Computed values

According to r2SCAN+rVV10, BaNO₂Cl (Pmmn, no. 59) has a net magnetization of 0.00 μ_B/atom.
In the lab, NbLiO2 (P63/mmc) shows a volume of 9.66 Å³/atom (diffraction). According to r2SCAN+rVV10, NbLiO₂ (P6₃/mmc, no. 194) has an average volume per atom of 9.4 Å³/atom.
According to r2SCAN+rVV10, InLi₄NaO₄ (Pmmn, no. 59) has an average volume per atom of 11.7 Å³/atom.
At the phonons alone in r2SCAN, at 300 K level, Cu₂SrSi (R3̄m, no. 166) shows a r2SCAN electron mean free path at room temperature of 11.8 nm.